DFT results

DFT (LDA) gives substitutional germanium on the silver site (site 1 of 2) in Ag3PS4 (silver thiophosphate) in Pmn21 (1 in 12) a calculated largest Eg near the Fermi energy of 0.723 eV and a calculated ε(lowest unoccupied) − ε(highest occupied) of 0.000 eV. When undoped Ag3PS4 (Pmn21) is measured, the band gap is 2.43 eV (powder, diffuse reflectance). DFT-r2SCAN predicts that the Rh5Zn(101) surface in P4/mmm (10.5 Å film) has a vacuum work function of 4.61 eV.